Calculated properties

[DFT-PBE] PtRhCu2 (space group R3m, no. 160): DOS within ~0.2 eV of E_F = 1.054 states/eV per atom, ⟨v_F⟩ = 3.401 10⁵ m/s
[PET-OMat-S+D3(BJ) (machine-learned potential)] Cd6ZnSTe6 (space group Cm, no. 8): modulus of rigidity (Hill average) = 13.76 GPa, E_VRH = 37.25 GPa
[SevenNet-0 (machine-learned potential)] wurtzite CdSe (space group P63mc, no. 186): atomic volume = 30.0 Å³/atom [lab value: volume = 28.05 Å³/atom (diffraction)]
[rigid-ion Morse (force field)] ordered Sn0.5Ge0.5O2 (space group P21/c, no. 14), +0.8% biaxial strain in the (001) plane (remark: without LO-TO splitting): highest optical phonon frequency at Γ = 847 cm^-1
[DFT-PBEsol] Li2SnF6 (space group P-31m, no. 162): electron band mass = 0.79 mₑ
[PET-OMat-S (machine-learned potential)] Li2Mn3GaO8 (space group R-3m, no. 166), +0.75% shear strain between [11-20] and [0001]: energy difference ΔE with respect to the unstrained lattice = 0.113 meV atom⁻¹, shearing stress (τ) = 0.442 GPa
[DFT-PBEsol] fct CoPt: DOS within ~0.2 eV of E_F = 1.108 states/eV per atom, ⟨v_F⟩ = 3.874 10⁵ m/s, electron spin polarization in an energy window around E_F = -61.96 %, maximum spin magnetic moment on a single atom = 1.817 μ_B, relative energy E_rel vs. the CsCl-type polymorph = -192.4 meV atom⁻¹ [lab value: ordered moment = 1.7 μB (for Co, on a powder)]
[DFT-PBEsol] tetragonal LaVO4, +1% biaxial strain in the (100) plane: energy difference ΔE with respect to the unstrained lattice = 2.383 meV atom⁻¹, mean in-plane normal stress in the tension-positive convention = 2.745 GPa
[HSE06@PBE] ordered Hg0.2Zn0.8S0.6Se0.4 (space group Cm, no. 8), +2% biaxial strain in the (0001) plane: computed lowest direct bandgap = 1.170 eV
[HSEsol] Ca3Zn6As3BiP2 (space group P31m): computed electronic band gap = 1.05 eV
[DFT-PBEsol] FeSe (space group P63/mmc), at 3 GPa (remark: without LO-TO splitting): highest optical phonon frequency at Γ = 225 cm^-1
[HSE06@PBE] 4H-ZnS, started as P63mc (form 2): computed electronic band gap = 3.44 eV [lab value: band gap = 3.85 eV (4H)]
[DFT-PBE] InF2, isolated sheet (remark: doubtful): lattice parameter a = 3.688 Å
[PET-OMat-S (machine-learned potential)] W3NbS4Te4 (space group P3m1, no. 156) (remark: doubtful: it includes the strain energy of another functional's geometry): enthalpy of formation = -0.46 eV/atom
[DFT-PBEsol] YbH2 (space group Pnma), -1% uniaxial strain along [100]: atomic volume = 10.6 Å³/atom [lab value: unstrained YbH2 (Pnma): volume = 11.84 Å³/atom (diffraction)]
[DFT (LDA)] ordered KSnAs0.5Sb0.5 (space group P3m1, no. 156), -1% uniaxial strain along [1-100] (remark: doubtful: the gap is so narrow that the bands may be inverted): electron band mass = 0.54 mₑ
[MACE-MPA-0 (machine-learned potential)] AuSbSSe (space group R3m, no. 160), at 1 GPa: atomic volume = 29.0 Å³/atom
[DFT-PBEsol] rutile TiO2, +2.4% biaxial strain in the (100) plane, other dimensions held (remark: without LO-TO splitting): highest optical phonon frequency at Γ = 741 cm^-1 [lab value: unstrained TiO2 (rutile, P42/mnm): highest zone-centre phonon = 826 cm⁻¹ (Raman-active B2g mode)]
[DFT (LDA)] MgHgI4 (space group P-4m2), +0.75% biaxial strain in the (001) plane: computed electronic band gap = 1.54 eV
[PBEsol+D3(BJ)] matlockite-type BaFI (space group P4/nmm), +1.6% uniaxial strain along [100] (remark: doubtful): m_h* (harmonic average over directions) = 0.883 mₑ
[DFT-PBE] InGaSe3, isolated sheet, +2% uniaxial strain in its plane, at right angles to a shortest lattice vector, other dimensions held: average distance from each atom to its closest neighbor = 2.529 Å, vertical distance between the top and bottom atoms = 6.494 Å, minimum first-shell distance around Ga = 2.362 Å, distance from Ga to its farthest first-shell neighbor = 2.574 Å
[DFT-PBE] CrMoC (space group I-4m2, no. 119): DOS within ~0.2 eV of E_F = 0.682 states/eV per atom
[DFT-PBEsol] LiNiO2 (space group Imma, no. 74): enthalpy of formation = -1.43 eV/atom [lab value: LiNiO2 (R-3m): formation enthalpy = -593.2 kJ/mol (powder, 298 K, high-temperature oxide melt drop solution calorimetry)]
[EAM (force field)] NiFe (space group R-3m, no. 166), -1% uniaxial strain along [0001]: atomic volume = 11.2 Å³/atom [lab value: unstrained NiFe (P4/mmm): volume = 11.49 Å³/atom (diffraction)]